Computed values

compound	space group	functional	remark	net magnetic moment [μB per atom]	expt.
ZrMo2O8	C2/m	r2SCAN+rVV10	-	0.0	-
CaLaAgSb2	Cmc21	r2SCAN	-	0.0	-
rhombohedral Bi$_4$SnAs$_3$	#160	r2SCAN	-	0.0	-
K3Zn7InSn6Sb10	R3c	HSE06	-	0.0	-
monoclinic Ga$_3$Se$_2$O$_8$F$_5$	#15	HSE06	-	0.0	-
monoclinic Ti$_2$PoO$_6$	#5	r2SCANh	-	0.0	-
triclinic Ag$_5$Li$_3$Si$_4$P$_8$	#1	r2SCAN	-	0.0	-
trigonal BeScAsS	#156	r2SCAN+rVV10	-	0.0	-
BeAlB	P-6m2	r2SCAN	-	0.0	-
hexagonal SnGaNaN$_2$	#186	HSE06	-	0.0	-
orthorhombic Hg$_2$Er$_5$Te$_2$	#64	r2SCAN+rVV10	4f moments left out	0.1	-
monoclinic Sc$_2$PbSe$_4$	#10	HSE06	-	0.0	-
Th3As2Se	Immm	r2SCAN+rVV10	-	0.0	-
Mn5SiB2	I4/mcm	r2SCAN	-	1.2	saturation moment per atom = 0.7662 μB (polycrystal, 5 K, SQUID magnetometry)
orthorhombic WO$_3$ (tungsten trioxide)	#45	HSE06	-	0.0	-
cubic Cu$_2$Pb$_3$O$_4$	#229	r2SCAN+U	-	0.0	-